## trigonal Zn4S3Se [P3m1]
DFT-r2SCAN results
shear modulus (Hill average): 33.57 GPa
Young's modulus (Hill average): 87.54 GPa
elastic constant C11: 121.5 GPa
elastic constant C12: 55.71 GPa
elastic constant C13: 42.57 GPa

## cubic barium stannate
rigid-ion Morse (force field) results
shear modulus (Hill average): 92.22 GPa
Young's modulus (Hill average): 230.6 GPa
elastic constant C11: 267.2 GPa
elastic constant C12: 97.49 GPa
elastic constant C44: 97.48 GPa
Poisson's ratio (Hill average): 0.251
measured: shear modulus 99.9 GPa (cubic, ceramic, 298 K, about 95% dense), Young's modulus 244 GPa (powder, ultrasonic pulse-echo), Poisson's ratio 0.22 (cubic, ceramic, 298 K, about 95% dense, derived from measured E and G)

## rhombohedral Zr5SiN8 [R-3m]
MACE-MPA-0+D3(BJ) (machine-learned potential) results
shear modulus (Hill average): 64.83 GPa
Young's modulus (Hill average): 174.6 GPa
elastic constant C11: 317.6 GPa
elastic constant C12: 152.9 GPa
elastic constant C13: 122.6 GPa
elastic constant C33: 281.3 GPa

## tetragonal ReMnAl2Ge2 [P-4m2]
PET-OMat-S (machine-learned potential) results
shear modulus (Hill average): 56.04 GPa
Young's modulus (Hill average): 145.6 GPa
elastic constant C11: 191.9 GPa
elastic constant C12: 65.11 GPa
elastic constant C13: 82.34 GPa
elastic constant C33: 255.8 GPa

## hexagonal Fe5Ni [P-6m2]
PET-OMat-S (machine-learned potential) results
shear modulus (Hill average): 116.4 GPa
Young's modulus (Hill average): 269.6 GPa
elastic constant C11: 295.8 GPa
elastic constant C12: 53.16 GPa
elastic constant C13: 37.25 GPa
elastic constant C33: 337.2 GPa

## lonsdaleite (C) [P63/mmc]
DFT-r2SCAN results
shear modulus (Hill average): 555.4 GPa
Young's modulus (Hill average): 1181 GPa
elastic constant C11: 1246 GPa
elastic constant C12: 93.68 GPa
elastic constant C13: 7.51 GPa
measured: C (diamond, Fd-3m): shear modulus 534 GPa (natural diamond), Young's modulus 1143 GPa

## monoclinic YSc3In2N6 [Cm]
MACE-MPA-0 (machine-learned potential) results
shear modulus (Hill average): 109.3 GPa
Young's modulus (Hill average): 268.9 GPa
Poisson's ratio (Hill average): 0.230
longitudinal speed of sound in a polycrystal: 7.231 km/s
transverse speed of sound in a polycrystal: 4.282 km/s
elastic Debye temperature: 608.9 K

## rhombohedral AgBiO2 [R-3m]
optB88-vdW results
shear modulus (Hill average): 22.04 GPa
Young's modulus (Hill average): 60.83 GPa
elastic constant C11: 111.4 GPa
elastic constant C12: 50.86 GPa
elastic constant C13: 72.07 GPa

## orthorhombic MnGe3Te4 [Cmmm]
MACE-MPA-0 (machine-learned potential) results
shear modulus (Hill average): 28.89 GPa
Young's modulus (Hill average): 72.86 GPa

## orthorhombic HfVN2 [Pmmm]
SevenNet-0 (machine-learned potential) results
shear modulus (Hill average): 57.32 GPa
Young's modulus (Hill average): 161.2 GPa
Poisson's ratio (Hill average): 0.406
longitudinal speed of sound in a polycrystal: 5.979 km/s
transverse speed of sound in a polycrystal: 2.375 km/s
elastic Debye temperature: 365.6 K

## wurtzite ZnO [P63mc]
PET-OMat-S (machine-learned potential) results
shear modulus (Hill average): 43.59 GPa
Young's modulus (Hill average): 117.0 GPa
elastic constant C11: 180.7 GPa
elastic constant C12: 96.85 GPa
elastic constant C13: 89.93 GPa
elastic constant C33: 198.6 GPa
measured: shear modulus 46.3 GPa (zincite, single crystal, 298 K, constant electric field), Young's modulus 127 GPa (ceramic, 298 K, extrapolated to zero porosity), C11 206 GPa (wurtzite, 298 K), C12 121.1 GPa (single crystal), C13 105.1 GPa (single crystal), C33 210.9 GPa (single crystal, 300 K)

## cubic Ta (tantalum) [Im-3m]
PET-OMAD-S (machine-learned potential) results
shear modulus (Hill average): 25.75 GPa
Young's modulus (Hill average): 73.69 GPa
elastic constant C11: 205.3 GPa
elastic constant C12: 163.4 GPa
elastic constant C44: 29.54 GPa
Poisson's ratio (Hill average): 0.431
measured: shear modulus 69.2 GPa (bcc, polycrystal, 298 K), Young's modulus 186 GPa (bulk), C11 267 GPa (single crystal, 300 K), C12 161 GPa (bcc, single crystal, 298 K), C44 82 GPa (bcc, 300 K, adiabatic), Poisson's ratio 0.35 (bcc, soft annealed)

## trigonal GaAl2Sb3 [P3m1]
PET-MAD-S 1.6 (machine-learned potential) results
shear modulus (Hill average): 26.53 GPa
Young's modulus (Hill average): 67.75 GPa
elastic constant C11: 92.00 GPa
elastic constant C12: 32.69 GPa
elastic constant C13: 26.90 GPa
elastic constant C33: 97.94 GPa

## CuPt-ordered In2PAs [R3m]
DFT-PBEsol results
remark: doubtful
shear modulus (Hill average): 28.25 GPa
Young's modulus (Hill average): 73.13 GPa
elastic constant C11: 103.4 GPa
elastic constant C12: 42.28 GPa
elastic constant C13: 33.09 GPa
elastic constant C33: 110.1 GPa

## orthorhombic TiWRu3Ni3 [Pmm2]
PET-OMat-S (machine-learned potential) results
shear modulus (Hill average): 116.1 GPa
Young's modulus (Hill average): 299.8 GPa
Poisson's ratio (Hill average): 0.291
longitudinal speed of sound in a polycrystal: 5.912 km/s
transverse speed of sound in a polycrystal: 3.211 km/s
elastic Debye temperature: 452.4 K

## rhombohedral Mg5S3Se2 [R3m]
PET-MAD-S 1.6 (machine-learned potential) results
shear modulus (Hill average): 19.12 GPa
Young's modulus (Hill average): 51.21 GPa
elastic constant C11: 81.14 GPa
elastic constant C12: 43.29 GPa
elastic constant C13: 34.66 GPa
elastic constant C33: 90.65 GPa

## rutile-type zirconia
PET-MAD-S 1.6 (machine-learned potential) results
shear modulus (Hill average): 86.53 GPa
Young's modulus (Hill average): 227.7 GPa
elastic constant C11: 239.8 GPa
elastic constant C12: 191.3 GPa
elastic constant C13: 145.7 GPa
elastic constant C33: 445.4 GPa
measured: ZrO2 (monoclinic, P21/c): shear modulus 96.3 GPa (polycrystal, 298 K); ZrO2 (phase not stated): Young's modulus 190 GPa (298 K)

## tetragonal Ba3ZrNb2O9 [P4/mmm]
MACE-MPA-0 (machine-learned potential) results
shear modulus (Hill average): 75.64 GPa
Young's modulus (Hill average): 195.0 GPa
elastic constant C11: 287.8 GPa
elastic constant C12: 88.47 GPa
elastic constant C13: 87.97 GPa
elastic constant C33: 282.4 GPa

## B1 lead selenide
PET-OMat-S (machine-learned potential) results
shear modulus (Hill average): 22.48 GPa
Young's modulus (Hill average): 57.33 GPa
elastic constant C11: 106.0 GPa
elastic constant C12: 10.79 GPa
elastic constant C44: 12.88 GPa
Poisson's ratio (Hill average): 0.275
measured: shear modulus 25.9 GPa (clausthalite), Young's modulus 64.8 GPa, C11 124 GPa (cubic), C12 19.3 GPa (rock salt, 298 K), C44 16.42 GPa (rock salt, 195.8 K), Poisson's ratio 0.28

## monoclinic FeCrSiGe [P21]
MACE-MPA-0 (machine-learned potential) results
shear modulus (Hill average): 83.53 GPa
Young's modulus (Hill average): 206.0 GPa

## indium antimonide-I
DFT-PBEsol results
shear modulus (Hill average): 20.10 GPa
Young's modulus (Hill average): 52.11 GPa
elastic constant C11: 60.46 GPa
elastic constant C12: 33.65 GPa
elastic constant C44: 26.37 GPa
Poisson's ratio (Hill average): 0.296
measured: shear modulus 22.1 GPa (isotropic average of measured elastic constants), Young's modulus 61.9 GPa (zincblende, isotropic polycrystal average), C11 66.52 GPa, C12 36.7 GPa (zincblende, 298 K), C44 30.2 GPa (single crystal, 300 K), Poisson's ratio 0.298 (isotropic average of measured elastic constants)

## cubic Cs2NaYF6 (cesium sodium yttrium fluoride) [Fm-3m], at the lattice parameters of Cs2NaBiF6
DFT-PBE results
shear modulus (Hill average): 13.11 GPa
Young's modulus (Hill average): 33.22 GPa
elastic constant C11: 35.46 GPa
elastic constant C12: 17.85 GPa
elastic constant C44: 17.13 GPa

## orthorhombic B2Al2P3As [Amm2]
PET-OMat-S (machine-learned potential) results
shear modulus (Hill average): 68.45 GPa
Young's modulus (Hill average): 169.0 GPa
Poisson's ratio (Hill average): 0.234
Vickers hardness (empirical estimate): 10.34 GPa
longitudinal speed of sound in a polycrystal: 8.063 km/s
transverse speed of sound in a polycrystal: 4.748 km/s

## rhombohedral ScGaO3 [R32]
DFT-PBE results
shear modulus (Hill average): 77.31 GPa
Young's modulus (Hill average): 203.3 GPa
elastic constant C11: 313.6 GPa
elastic constant C12: 146.8 GPa
elastic constant C13: 116.1 GPa

## 3C-gallium phosphide
PBE+D3(BJ) results
shear modulus (Hill average): 50.28 GPa
Young's modulus (Hill average): 126.2 GPa
elastic constant C11: 132.3 GPa
elastic constant C12: 62.98 GPa
elastic constant C44: 64.53 GPa
measured: shear modulus 58 GPa (zincblende, isotropic polycrystal average), Young's modulus 140 GPa, C11 143.6 GPa (single crystal, Brillouin scattering), C12 62.53 GPa (single crystal, 300 K), C44 70.5 GPa (cubic, single crystal)

## Zn4Te2SSe [C2], C2 order
PET-OMat-S (machine-learned potential) results
shear modulus (Hill average): 24.61 GPa
Young's modulus (Hill average): 63.50 GPa
highest zone-centre vibration of the computed cell: 259.7 cm⁻¹
energy relative to the Amm2 order: -1.956 meV/atom
Poisson's ratio (Hill average): 0.290
longitudinal speed of sound in a polycrystal: 4.044 km/s

## tetragonal GaAlN2 [P4/mmm], at the lattice parameters of ScAlN2
DFT-r2SCAN results
shear modulus (Hill average): 111.4 GPa
Young's modulus (Hill average): 266.4 GPa
elastic constant C11: 395.2 GPa
elastic constant C12: -78.28 GPa
elastic constant C13: 123.1 GPa

## zinc-blende boron phosphide
DFT-PBEsol results
shear modulus (Hill average): 163.7 GPa
Young's modulus (Hill average): 371.2 GPa
elastic constant C11: 345.8 GPa
elastic constant C12: 80.36 GPa
elastic constant C44: 188.4 GPa
measured: shear modulus 136 GPa, Young's modulus 324 GPa, C11 315 GPa (cubic, single crystal, 298 K), C12 100 GPa (zincblende, 298 K, Brillouin scattering), C44 160 GPa (293 K)

## triclinic Na2ZnSnO4 [P-1]
MACE-MPA-0+D3(BJ) (machine-learned potential) results
shear modulus (Hill average): 59.90 GPa
Young's modulus (Hill average): 150.3 GPa
highest zone-centre vibration of the computed cell: 586.9 cm⁻¹
energy relative to the C2/m order: -3.309 meV/atom
Poisson's ratio (Hill average): 0.255
longitudinal speed of sound in a polycrystal: 5.878 km/s

## fluorite-type PtGa2
PET-OMat-S (machine-learned potential) results
shear modulus (Hill average): 19.67 GPa
Young's modulus (Hill average): 55.11 GPa
elastic constant C11: 114.2 GPa
elastic constant C12: 81.93 GPa
elastic constant C44: 22.45 GPa
Poisson's ratio (Hill average): 0.401

## cubic NaBiNb2O6 [Fm-3m]
SevenNet-l3i5 (machine-learned potential) results
shear modulus (Hill average): 53.88 GPa
Young's modulus (Hill average): 146.0 GPa
elastic constant C11: 329.5 GPa
elastic constant C12: 86.47 GPa
elastic constant C44: 29.02 GPa
Poisson's ratio (Hill average): 0.355

## trigonal In3P2Sb [P3m1]
PET-OMat-S (machine-learned potential) results
shear modulus (Hill average): 24.04 GPa
Young's modulus (Hill average): 61.59 GPa
elastic constant C11: 79.91 GPa
elastic constant C12: 29.79 GPa
elastic constant C13: 27.37 GPa
elastic constant C33: 93.54 GPa